Calculations on the (0 1 0) surface of baddeleyite-type TiO2 (9.7 Å thick) with PET-OMAD-S (machine-learned potential) yield a surface energy σ of 2.2 J m⁻². Measurements on TiO2 (rutile, P42/mnm) find a mean surface energy of 2.2 J/m² (calorimetry).

Calculations on the (001) surface of Ba2BiSb2 [Immm] (5.0 Å film) with DFT (PBE) yield a D(E) averaged from about 0.2 eV below to about 0.2 eV above EF of 0.713 states/eV per atom.

With DFT (LDA), we obtain for a sheet of rhombohedral GeSe [R3m] (5 layers) (remark: doubtful) a workfunction of 5.2 eV. In experiments on GeSe (Pnma), the work function is 5.27 eV (photoemission).

With DFT (PBEsol), we obtain for the (001) surface of OsSbS [P21/c] (11.6 Å film) a workfunction of 4.6 eV.

Calculations on Sb3GaSe4Te2 [Cm] with r²SCAN+D3(BJ) yield a volume of 28 Å3/atom.

With hybrid DFT (HSE06), we obtain for the (0 0 1) surface of periclase (MgO) (8.5 Å thick) a calculated direct band gap of 4.894 eV. In experiments on bulk MgO (Fm-3m), the band gap is 7.8 eV (direct).

Calculations on the (10-10) surface of Ni2Ge3 [P-3m1] (10.5 Å film) with WC yield a D(E) averaged from about 0.2 eV below to about 0.2 eV above EF of 0.525 states/eV per atom.

Calculations on the (11-20) surface of rhombohedral Pb2SSe [R-3m] (6.5 Å thick) with DFT (PBE) yield a workfunction of 4.3 eV.

With MACE-MPA-0 (machine-learned potential), we obtain for the (1 1 0) surface of tetragonal AlSc2N3 [I4/mmm] (6.6 Å thick) a surface energy σ of 1.0 J m⁻².

Calculations on a neutral Ga-on-Ru antisite in RuRhGa2 [Fm-3m] (32-atom cell) with DFT (PBEsol) yield a D(E) averaged from about 0.4 eV below to about 0.4 eV above EF of 0.270 states/eV per atom.

Calculations on the (0 0 1) surface of orthorhombic MoGe2 (17.1 Å thick) with DFT (PBE) (remark: doubtful: it includes the strain energy of another functional's geometry) yield a surface energy σ of 2.2 J m⁻².

Calculations on a Hg-on-Al substitution in monoclinic AlIn2AsSb2 [Cm] (1/5 substitution) with DFT (LDA) yield a cell parameter a of 7.596 Å, a lattice parameter b of 13.16 Å, a c-axis lattice parameter of 4.372 Å, a mean distance between the dopant and its 4 nearest neighbours of 2.694 Å and a ΔV_atom/V_atom of 0.869 %.

With WC, we obtain for the (0 1 0) surface of monoclinic Ge2Sc2SeTe4 [Cm] (8.6 Å thick) an E_vac − E_CBM of 3.9 eV.

Calculations on the (1 1 0) surface of tetragonal NbTaSe8 [P422] (8.3 Å thick) with DFT (LDA) (remark: doubtful: it includes the strain energy of another functional's geometry) yield a surface energy σ of 0.3 J m⁻².

Calculations on the (0 0 1) surface of rock-salt PbTe [Fm-3m] (16.4 Å thick) with DFT (r2SCAN) yield an E_vac − E_CBM of 3.6 eV. In experiments on PbTe (Fm-3m), the electron affinity is 4.6 eV.

Calculations on a neutral F interstitial in tetragonal MoSiC2 [P-4m2] (biaxially strained by +1% in the (001) plane (ordered-cell indices), supercell of 32 atoms) with DFT (PBE) yield a D(E) averaged from about 0.4 eV below to about 0.4 eV above EF of 0.636 states/eV per atom.

With DFT (PBEsol), we obtain for monoclinic VTiHfWO8 [P2] a magnetic moment of 0.2 μB/atom.

With DFT (PBE), we obtain for a Nb-on-Ta substitution in C15 Co2Ta [Fd-3m] (1/8 substitution) a D(E) averaged from about 0.4 eV below to about 0.4 eV above EF of 1.466 states/eV per atom, an electron spin polarization in an energy window around EF of -12.93 % and a max. atomic spin moment ms of 0.378 Bohr magnetons.

With DFT (PBE), we obtain for a 2D slab of GaInSe2 (remark: doubtful) an E_vac − E_CBM of 4.6 eV.

With MACE-MPA-0 (machine-learned potential), we obtain for a neutral Ga interstitial in GaNb4Se8 [F-43m] (26-atom cell, from the pure elements) an energy of formation of 1.4 eV.

With DFT (PBEsol), we obtain for the (11-20) surface of trigonal PbSiGe2 [P3m1] (10.4 Å thick) an E_vac − E_CBM of 4.4 eV.

Calculations on a (11-20) slab of AlBN2 (ca. 7 Å thick, outermost nitrogen exchanged for arsenic) with DFT (PBE) yield a calculated Eg of 1.4 eV.

With DFT (PBEsol), we obtain for the (0 0 1) surface of FeB-type ZrSi (5.3 Å thick) a ⟨dNN⟩ of 2.554 Å, a distance between the top and bottom atomic planes of the slab of 4.180 Å and a smallest interatomic separation of 2.409 Å.

Calculations on a neutral Sn-on-Zr antisite defect in cubic SnZrBa2O6 [Fm-3m] (40 atoms/cell) with LAK yield a calculated largest Eg near the Fermi energy of 3.886 eV and a calculated energy gap between occupied and unoccupied states of 3.886 eV. In the lab, undoped BaZr0.5Sn0.5O3 (alloy, Pm-3m) shows a band gap of 4.2 eV (UV-vis diffuse reflectance at room temperature).